Mg2Cu3S4Te [R3m], +3% uniaxial strain along [0001], other dimensions held by r2SCAN-L → computed band gap 0.00 eV
Ag2ScAlO4 [P-3m1], superlattice with a 1 + 1 repeat by r2SCAN → highest Γ-point phonon frequency of the simulation cell 729.8 cm^-1
SnTe (tin telluride) [P6_3/mmc] by r2SCAN → mean atomic volume 33.0 Å^3/atom [measured: SnTe (Fm-3m): volume = 31.45 Å³/atom (diffraction)]
La3O2S [P-3m1] by MACE-MPA-0 (machine-learned potential) (remark: without LO-TO splitting) → highest optical phonon frequency at Γ 284 cm^-1
AgCu5 [P4/mmm], at 5 GPa by HISS (remark: without LO-TO splitting) → highest optical phonon frequency at Γ 245 cm^-1
Ta2H (ditantalum hydride) [I4_1/amd] by PBEsol → electronic DOS in a window of about ±0.4 eV centered on the Fermi energy 0.517 states/eV per atom
RbAlF4 (rubidium tetrafluoroaluminate) [P4/mmm] by PBEsol → mean atomic volume 14.2 Å^3/atom [measured: volume = 14.07 Å³/atom (diffraction)]
ordered KGa0.5Al0.5O2 [P2/m] by HSE06 → formation energy -2.06 eV atom⁻¹
Ti3NbN4 [Pm-3m] by PBEsol (remark: without LO-TO splitting) → highest optical phonon frequency at Γ 580 cm^-1
RbLaIn2Cl6 [R3] by SevenNet-l3i5 (machine-learned potential) → mean atomic volume 40.7 Å^3/atom
CuAu-I-type PtMn, ε_biax = +2.25% in the (110) plane by WC → electronic DOS in a window of about ±0.4 eV centered on the Fermi energy 0.502 states/eV per atom, maximum local spin moment 3.672 μB [measured: unstrained PtMn (tetragonal, P4/mmm): ordered moment = 4.3 μB (for Mn, 290 K)]
Hf2GeN [P63/mmc], +2.4% biaxial strain in the (0001) plane by HSE06 → lowest ω_opt(Γ) (< 0 if imaginary) 65.48 cm^-1
Zr4P3N [Pm-3m] by PET-OMAD-S (machine-learned potential) → mean atomic volume 16.5 Å^3/atom
TiTaNbMo3 [Cmm2] by HSE03 → computed band gap 0.00 eV
Rh2FeGa [P4/mmm] by HISS → computed band gap 0.00 eV
BaAu2Zn2 [I4/mmm] by r2SCAN → electronic DOS in a window of about ±0.2 eV centered on the Fermi energy 0.445 states/eV per atom
Sn7S5Se2 [R-3m] by HSE06 → formation energy -0.36 eV atom⁻¹
TmBi2O4Br [P4/mmm] by PBEsol+U (remark: doubtful: the run may have ended in a false, metastable or unconverged electronic or spin state) → electronic DOS in a window of about ±0.2 eV centered on the Fermi energy 0.653 states/eV per atom, spin polarisation in the vicinity of the Fermi level -87.24 %, maximum local spin moment 1.815 μB
LuF3 (lutetium fluoride) [P-3m1] by PET-OMat-S (machine-learned potential) → energy per atom referenced to the Pm-3m structure 50.59 meV per atom
VWTaO6 [P42nm] by r2SCAN (remark: not the ground state) → net spin moment 0.21 μB per atom
ordered MoGe0.5Si1.5 [Amm2] by PBEsol → formation energy -0.50 eV atom⁻¹
CdSO4 [Cmcm] by MN15 → computed direct band gap 7.815 eV
LiAlSe2 (lithium aluminum selenide) [P-3m1] by PBEsol (remark: without LO-TO splitting) → highest optical phonon frequency at Γ 425 cm^-1
Lu2AsBi [R-3m], ε_biax = +1.2% in the (0001) plane by CHGNet 0.3.0 (machine-learned potential) → mean atomic volume 26.5 Å^3/atom
C2F4 (tetrafluoroethylene) [P2_1/c], under an applied pressure of 2 GPa by HSE06+D3 → mean atomic volume 11.4 Å^3/atom
CoSi2 [Cmce] by HSE06 → formation energy -0.28 eV atom⁻¹ [measured: CoSi2 (Fm-3m): formation enthalpy = -24.6 kcal/mol (298 K)]
MnCo3Ni [Cm] by HISS (remark: doubtful: the cell isn't fully relaxed) → computed band gap 0.00 eV
Pb5Se3Te2 [R3m] by PBEsol → formation energy -0.25 eV atom⁻¹
ordered BaAs0.25P2.75 [P1] by PET-OMat-S (machine-learned potential) → lowest ω_opt(Γ) (< 0 if imaginary) 48.42 cm^-1
ordered Sr0.75Ba0.25O [Pm-3m] by rigid-ion Morse (force field) → mean atomic volume 18.0 Å^3/atom
Pt2Au3 [R-3m], ε_biax = -1% in the (0001) plane by MACE-MPA-0 (machine-learned potential) (remark: without LO-TO splitting) → highest optical phonon frequency at Γ 140 cm^-1
HfSnPtSe6 [Cm] by MACE-MPA-0+D3(BJ) (machine-learned potential) → formation energy -0.68 eV atom⁻¹